DFT results

SrCO₃ (Imm2) by DFT (PBEsol) -> Voigt–Reuss–Hill shear modulus 16.43 GPa, Young's modulus (Voigt–Reuss–Hill average) 45.33 GPa, Poisson's ratio (Voigt–Reuss–Hill average) 0.380, longitudinal wave velocity of the polycrystalline aggregate 4.821 km/s, shear sound speed (polycrystalline) 2.124 km/s; vs lab value: SrCO3 (Pnma): shear modulus = 31 GPa (Brillouin scattering), longitudinal speed of sound = 5.3 km/s (isotropic average from Brillouin elastic constants), transverse speed of sound = 2.8 km/s (isotropic average from Brillouin elastic constants)
mercury zinc selenide HgZn₂Se₃ (Imm2) by PET-OMAD-S+D3(BJ) (machine-learned potential) -> Voigt–Reuss–Hill shear modulus 22.48 GPa, Young's modulus (Voigt–Reuss–Hill average) 60.30 GPa, Poisson's ratio (Voigt–Reuss–Hill average) 0.341, longitudinal wave velocity of the polycrystalline aggregate 3.733 km/s, shear sound speed (polycrystalline) 1.832 km/s, Debye temperature from elastic wave velocities 213.9 K
Zn₃CdGa₂P₂N₈ (P1) by PET-MAD-S 1.6 (machine-learned potential) -> Voigt–Reuss–Hill shear modulus 93.57 GPa, Young's modulus (Voigt–Reuss–Hill average) 239.5 GPa, Poisson's ratio (Voigt–Reuss–Hill average) 0.280, longitudinal wave velocity of the polycrystalline aggregate 7.236 km/s, shear sound speed (polycrystalline) 4.002 km/s, Debye temperature from elastic wave velocities 596.0 K
intermetallic MgScInZn (Pmmm) by PET-OMat-S (machine-learned potential) -> Voigt–Reuss–Hill shear modulus 36.16 GPa, Young's modulus (Voigt–Reuss–Hill average) 90.45 GPa, Poisson's ratio (Voigt–Reuss–Hill average) 0.251, longitudinal wave velocity of the polycrystalline aggregate 4.633 km/s, shear sound speed (polycrystalline) 2.672 km/s, Debye temperature from elastic wave velocities 323.0 K
SrLuAgS3 (Cmcm) by PET-OMAD-S (machine-learned potential) -> Voigt–Reuss–Hill shear modulus 20.38 GPa, Young's modulus (Voigt–Reuss–Hill average) 54.16 GPa, highest Gamma-point phonon wavenumber of the calculated cell 290.5 cm⁻¹, Poisson's ratio (Voigt–Reuss–Hill average) 0.329, longitudinal wave velocity of the polycrystalline aggregate 3.656 km/s, shear sound speed (polycrystalline) 1.846 km/s
Al2Ga3N4P (Imm2) by DFT (PBEsol) -> Voigt–Reuss–Hill shear modulus 86.59 GPa, Young's modulus (Voigt–Reuss–Hill average) 219.4 GPa, highest Gamma-point phonon wavenumber of the calculated cell 703.9 cm⁻¹, formation energy referenced to the Imm2 phases of Al₅N₄P and Ga₅N₄P 10.14 meV/atom, Poisson's ratio (Voigt–Reuss–Hill average) 0.267, HV (empirical estimate) 13.07 GPa
BaMgTeSe (Pm) by SevenNet-l3i5 (machine-learned potential) -> Voigt–Reuss–Hill shear modulus 15.34 GPa, Young's modulus (Voigt–Reuss–Hill average) 40.27 GPa, highest Gamma-point phonon wavenumber of the calculated cell 211.0 cm⁻¹, formation energy referenced to the R3m phases of BaMgTe₂ and BaMgSe₂ 14.47 meV/atom, Poisson's ratio (Voigt–Reuss–Hill average) 0.313, longitudinal wave velocity of the polycrystalline aggregate 3.453 km/s
Hg₃STe₂ (Imm2) by PBEsol+D3(BJ) -> Voigt–Reuss–Hill shear modulus 12.34 GPa, Young's modulus (Voigt–Reuss–Hill average) 34.35 GPa, shear sound speed (polycrystalline) 1.247 km/s, Debye temperature from elastic wave velocities 133.6 K
AlCoIrNi (Pmmm) by DFT (r2SCAN) (remark: doubtful) -> Voigt–Reuss–Hill shear modulus 78.96 GPa, Young's modulus (Voigt–Reuss–Hill average) 211.3 GPa, Poisson's ratio (Voigt–Reuss–Hill average) 0.338, longitudinal wave velocity of the polycrystalline aggregate 5.335 km/s, shear sound speed (polycrystalline) 2.639 km/s, Debye temperature from elastic wave velocities 381.7 K
Cd4ZnSTe4 (Cm) by Stillinger-Weber (force field) -> Voigt–Reuss–Hill shear modulus 22.15 GPa, Young's modulus (Voigt–Reuss–Hill average) 57.60 GPa, Poisson's ratio (Voigt–Reuss–Hill average) 0.300, longitudinal wave velocity of the polycrystalline aggregate 3.689 km/s, shear sound speed (polycrystalline) 1.970 km/s, Debye temperature from elastic wave velocities 209.1 K
HfSiSe (P4/nmm) by DFT (PBEsol) -> Voigt–Reuss–Hill shear modulus 84.85 GPa, Young's modulus (Voigt–Reuss–Hill average) 207.5 GPa, C11 239.1 GPa, C12 80.07 GPa, C13 87.04 GPa, C33 157.1 GPa
ordered Mg₀.₈Hg₀.₂O (I4/m) by SevenNet-0 (machine-learned potential) -> Voigt–Reuss–Hill shear modulus 65.03 GPa, Young's modulus (Voigt–Reuss–Hill average) 170.5 GPa, C11 208.4 GPa, C12 101.6 GPa, C13 126.1 GPa, C33 240.5 GPa